Simulation summary

(110)-oriented BaCaCdAsBi surface in Cmc21, 8.9 Å thin film
functional: DFT-HSE06
calculated minimum direct band gap: 1.187 eV

AlB2PAs2 in Imm2
functional: DFT-HSE06
calculated minimum direct band gap: 2.075 eV

TlO3Cl in R3m
functional: HSEsol
calculated minimum direct band gap: 5.549 eV

(100)-oriented ordered Hg0.5Zn0.5Te surface in Pmn21, 8.9 Å thin film
functional: DFT-HSE06
calculated minimum direct band gap: 1.817 eV

HfPt2S6 in R-3, atomically thin sheet, 1 layer thick
functional: GW (G₀W₀@PBEsol)
calculated minimum direct band gap: 2.843 eV

(0001)-oriented Pt3Te8 surface in R-3, 3.6 Å thin film
functional: DFT-HSE06
remark: doubtful
calculated minimum direct band gap: 0.393 eV

(010)-oriented GeSi5 surface in P21/m, 7.7 Å film with H-terminated surfaces
functional: DFT-HSE06
calculated minimum direct band gap: 1.819 eV
E_surf with the bulk solid and H2 molecules as reference states: 0.130 J/m2

Cs5AgBr4 in I4/mmm, (110) surface, 3.6 Å film
functional: DFT-HSE06
calculated minimum direct band gap: 2.675 eV

CoPTe in Pca21
functional: evGW0@PBEsol
calculated minimum direct band gap: 1.038 eV

Mg2CdN2 in I4/mmm, (110) surface, 6.6 Å film
functional: r2SCAN+rVV10
calculated minimum direct band gap: 0.930 eV

(010)-oriented BeCdHgTe3 surface in Cm, 6.5 Å thin film
functional: DFT-HSE06
calculated minimum direct band gap: 2.173 eV

InAl2NAs2, (11-20) film, about 8 Å thick (on the ordered crystal's own axes)
functional: DFT-HSE06
calculated minimum direct band gap: 1.657 eV

LiTlHgTe2 in C2/m, (001) surface, 9.1 Å film
functional: DFT-HSE06
calculated minimum direct band gap: 2.027 eV

(110)-oriented ordered Rb0.5K0.5Cl surface in Fm-3m, 8.1 Å thin film
functional: DFT-PBEsol
calculated minimum direct band gap: 4.238 eV

Sr2La2O5 in Cmce
functional: DFT-r2SCAN
calculated minimum direct band gap: 3.920 eV

(11-20)-oriented La2LuScO6 surface in P-6m2, 3.8 Å thin film
functional: DFT-HSE06
calculated minimum direct band gap: 4.407 eV

NaCN4H3O in Pmma, sheet, 1 layer
functional: rev-vdW-DF2
calculated minimum direct band gap: 4.605 eV

Cd3S2Te in Fdd2
functional: HISS+SOC
calculated minimum direct band gap: 1.890 eV

(11-20)-oriented YTlGeBr6 surface in P312, 7.2 Å thin film
functional: mBEEF
calculated minimum direct band gap: 3.987 eV

(010)-oriented GaAlSSe2 surface in Cc, 23.0 Å thin film
functional: PBEsol+D3(BJ)
calculated minimum direct band gap: 2.007 eV

CsBi2F7 in Cmmm
functional: DFT-PBEsol
calculated minimum direct band gap: 3.643 eV

(001)-oriented MgY2F8 surface in C2/m, 8.6 Å thin film
functional: DFT-PBEsol
calculated minimum direct band gap: 6.663 eV

(110)-oriented chalcopyrite BeGeAs2 surface, 11.4 Å thin film
functional: DFT-HSE06
calculated minimum direct band gap: 1.639 eV

Li3LaAs2, thin film exposing the (10-10) face, ≈11 Å thick, Li → Cu substitution at the outermost Li sites
functional: DFT-HSE06
calculated minimum direct band gap: 0.880 eV

Ga4Se3S in C2/m
functional: PBEsol+D3(BJ)
calculated minimum direct band gap: 1.061 eV

CdHg2SeO6 in P-1
functional: DFT-HSE06
calculated minimum direct band gap: 2.846 eV

(100)-oriented BaHgAsF surface in P4/nmm, 8.9 Å thin film
functional: DFT-HSE06
calculated minimum direct band gap: 1.285 eV

BaCaS2 in P63/mmc, (11-20) surface, 8.3 Å film
functional: DFT-HSE06
calculated minimum direct band gap: 3.090 eV

Ag2HgI4 in I-42m
functional: GW (G₀W₀@PBE)
calculated minimum direct band gap: 2.446 eV
measured: Ag2HgI4 (I-4): band gap = 2.45 eV (nanostructure, diffuse reflectance)

SrI2 in R-3m
functional: GW (G₀W₀@r2SCAN)
calculated minimum direct band gap: 5.968 eV

(100)-oriented Cs2PbCl2Br2 surface in I4/mmm, 8.4 Å thin film
functional: DFT-HSE06
calculated minimum direct band gap: 3.621 eV

KAsF6 in R-3m
functional: DFT-HSE06
calculated minimum direct band gap: 8.089 eV